First-principles data

When InMnCl3 in R3m is calculated with DFT-PBEsol (remark: not the ground state), the V/N is 24.5 Å^3/atom.
We ran r2SCAN+rVV10 on BiLi₂O₆P in R3 and found that its V/N is 10.0 Å^3/atom.
When C₂HfSi in P6₃mc (P3m1 ordering, 50% unlike pairs) is calculated with MACE-MPA-0 (machine-learned potential), the V/N is 13.5 Å^3/atom.
When CuAl₂ (copper dialuminide) in I4/mmm (biaxial ε∥ = +2.4%, (001) plane) is calculated with EAM (force field), the V/N is 13.6 Å^3/atom. When unstrained CuAl2 (I4/mcm) is measured, the volume is 14.96 Å³/atom (diffraction).
We ran SevenNet-0 (machine-learned potential) on AsMoP in Cm and found that its V/N is 15.9 Å^3/atom.
When AuIn in Fm-3m is calculated with PET-OMat-S (machine-learned potential), the V/N is 23.9 Å^3/atom.
We ran DFT-PBE on ordered In₀.₂₅Al₀.₇₅P₀.₅As₀.₅ in Pm (biaxial ε∥ = +2.4%, (001) plane) and found that its V/N is 24.3 Å^3/atom.
We ran DFT-PBEsol on C₂TaW₃ in P6₃/mmc (P = 4 GPa) and found that its V/N is 12.6 Å^3/atom.
When CuInGeSe4 in I-4 is calculated with AM05, the V/N is 25.5 Å^3/atom.
We ran DFT-PBEsol on ordered Hg₀.₂₅Zn₀.₇₅Te in P3m1 and found that its V/N is 29.5 Å^3/atom.
When ordered TiGe₀.₂₅Si₁.₇₅ in C2 is calculated with PET-MAD-S 1.6 (machine-learned potential), the V/N is 14.1 Å^3/atom.
We ran DFT-PBEsol on Ca₇La in P-6m2 and found that its V/N is 39.7 Å^3/atom.
When HfO₈Sn₃ in P2/m is calculated with DFT-PBEsol, the V/N is 12.3 Å^3/atom.
We ran PET-OMAD-S (machine-learned potential) on CN₂Ti₃ in P-3m1 (biaxial ε∥ = +0.5%, (11-20) plane) and found that its V/N is 9.5 Å^3/atom.
When beta-gallium(III) oxide in C2/m (biaxial ε∥ = +1.5%, (001) plane) is calculated with PBE+D3(BJ), the V/N is 11.1 Å^3/atom. In experiments on unstrained Ga2O3 (C2/m), the volume is 10.44 Å³/atom (273 K, diffraction).
When BiSbO₄ (bismuth antimonate) in Cmmm is calculated with DFT-PBEsol, the V/N is 14.3 Å^3/atom. In the lab, BiSbO4 (C2/c) shows a volume of 12.86 Å³/atom (293 K, diffraction).
When ordered In₀.₆₂₅Ga₀.₃₇₅P in C2 is calculated with AM05, the V/N is 22.9 Å^3/atom.
We ran PBE+U on Li2FeF4 in P4122 and found that its V/N is 11.1 Å^3/atom.
We ran EDIP (force field) on 3C-silicon carbide (biaxial ε∥ = +0.75%, (110) plane) and found that its V/N is 10.5 Å^3/atom. Experimentally, unstrained SiC (F-43m) has a volume of 10.35 Å³/atom (diffraction).
We ran revPBE on ZnF₂ (zinc fluoride) in Fm-3m and found that its V/N is 11.2 Å^3/atom. Measurements on ZnF2 (P42/mnm) find a volume of 11.56 Å³/atom (diffraction).
We ran SevenNet-0 (machine-learned potential) on ZnCd2WN4 in Pc (+0.75% biaxial strain in the (001) plane) and found that its V/N is 14.9 Å^3/atom.
When As₃Sb in Pm (+1.6% [001] uniaxial strain) is calculated with DFT-PBEsol, the V/N is 23.6 Å^3/atom.
We ran DFT (r2SCAN) on ordered Hf₀.₂₅Zr₀.₂₅Ti₀.₅Si₂ in Amm2 (biaxial ε∥ = +2%, (001) plane) and found that its V/N is 15.7 Å^3/atom.
When Mg₂O₃Zn in P-3m1 (biaxial ε∥ = -1%, (0001) plane) is calculated with rigid-ion Morse (force field), the V/N is 9.2 Å^3/atom.